## Al
MEAM (force field) results
average volume per atom: 16.5 Å³ per atom
experimental value: volume = 16.41 Å³/atom (diffraction)

## InAl2N3 (space group P3m1), -4.5% biaxial (0001) strain at constant perpendicular cell length
GLLB-SC results
calculated bandgap energy: 2.20 eV

## Sb2Ge3O9, sheet
r2SCAN results
electron band mass: 5.35 m0

## Ge2Ga2O5 (space group P-3m1)
LDA results
m_h* (harmonic average over directions): 1.025 m0

## InSc5N6 (space group P-6m2)
r2SCAN results
calculated bandgap energy: 1.48 eV

## Ba2Sr2MoRuO8 (space group Amm2), (001) biaxial strain, ε = -1%
r2SCAN results
calculated lowest direct band-gap energy E_dir: 0.698 eV

## Ca2AgSn (space group Amm2)
PBEsol results
lattice parameter along the a axis: 4.844 angstrom
cell length b: 3.752 angstrom
cell parameter along the c axis: 11.79 angstrom
theoretical density: 4.757 g/cm³
mean NN distance: 3.079 angstrom
minimum distance from Sn to its nearest neighbors: 2.960 angstrom

## PbHgSe2 (space group P-6m2)
PBE+D3(BJ) results
lattice parameter along the a axis: 4.332 angstrom
cell parameter along the c axis: 16.62 angstrom
theoretical density: 6.955 g/cm³
mean NN distance: 2.723 angstrom

## La2ScInO6 (space group P21/c)
PBEsol results
minimum distance from In to its nearest neighbors: 2.162 angstrom
longest In bond length in the first coordination shell: 2.176 angstrom

## ordered Sn0.2Si0.8C (space group Imm2), (001) biaxial strain, ε = +0.5%
PBEsol results
lattice parameter along the a axis: 3.182 angstrom
cell length b: 15.99 angstrom
cell parameter along the c axis: 4.470 angstrom
theoretical density: 4.252 g/cm³
mean NN distance: 1.909 angstrom
minimum distance from Sn to its nearest neighbors: 2.111 angstrom

## ZrTi5 (space group P-6m2)
PBEsol results
average volume per atom: 17.7 Å³ per atom

## TaW2 (space group Fmmm), uniaxial strain ∥ [001]: -1.2%
SCAN results
near-Fermi-level density of states (DOS, window half-width ≈ 0.2 eV): 0.426 states/eV per atom
average Fermi velocity: 8.125 10⁵ m/s